DFT results

r2SCAN+rVV10 gives Pb2Zn(BO3)2 in C2 (spin-unpolarized) a volume per atom of 11.7 Å³ per atom.
DFT-r2SCAN predicts that Ni8B in Fm-3m has a density of 8.63 g/cc, a cohesive energy of 4.78 eV per atom and a DOS at the Fermi level of 1.278 per eV per atom.
DFT-r2SCAN predicts that chalcopyrite AgGaSe2 has a calculated E_gap of 0.82 eV. In the lab, it shows a band gap of 1.8 eV.
DFT-PBE predicts that Ni2VAl in Fm-3m has a density of 6.65 g/cc, an E_compound − E_competing phases of 45 meV per atom, a cohesive energy of 4.97 eV per atom and a DOS at the Fermi level of 0.92 per eV per atom.
DFT-PBE predicts that Ba2ZnAs2 in Ibam has a volume per atom of 31.1 Å³ per atom. In experiments on it, the volume is 30.14 Å³/atom (200 K, diffraction).
DFT-r2SCAN gives BaAl2 in Fd-3m an enthalpy of formation of -0.24 eV per atom.
DFT-r2SCAN gives LiLaMnTe3 in Cmcm a calculated E_gap of 0.93 eV.
DFT-HSE06 gives InNbO4 in Pnc2 a calculated minimum vertical gap between the valence and conduction bands of 4.93 eV.
DFT-r2SCAN predicts that Li4TiS4 in I-4 has an enthalpy of formation of -1.49 eV per atom.
DFT-r2SCAN gives SrAl2O4 in P6322 a density of 3.49 g/cc, an E_compound − E_competing phases of 44 meV per atom and a cohesive energy of 6.18 eV per atom.
r2SCAN+rVV10 predicts that RbRu2O4F3 in Cm has an enthalpy of formation of -1.67 eV per atom.
GW (G₀W₀@HSE06) predicts that K3SeS2 in P-62m (start: HSE06) has a calculated E_gap of 3.59 eV.
DFT-r2SCAN gives Cs4PdPb4 in C2/c a calculated E_gap of 0.78 eV.
DFT-r2SCAN predicts that MnRhP in P-62m has a density of 7.78 g/cc, an E_compound − E_competing phases of 7 meV per atom, a cohesive energy of 4.76 eV per atom and a DOS at the Fermi level of 0.27 per eV per atom.
DFT-r2SCAN gives RhPb in P63/mmc a density of 12.48 g/cc, a cohesive energy of 4.27 eV per atom and a DOS at the Fermi level of 0.37 per eV per atom.
DFT-r2SCAN predicts that alpha-NaFeO2 in R-3m has a maximum local magnetic moment of 3.90 μ_B, a saturation magnetization of 0.00 T and a ferromagnetic stabilization energy relative to the lowest competing magnetic order of -18.3 meV per magnetic atom. In experiments on it, the saturation moment per atom is 1.25 μB (in a saturating field, pulsed-field magnetization to 25 T). In experiments on NaFeO2 (β, Pna21), the ordered moment is 4.2 μB (for Fe, 290 K).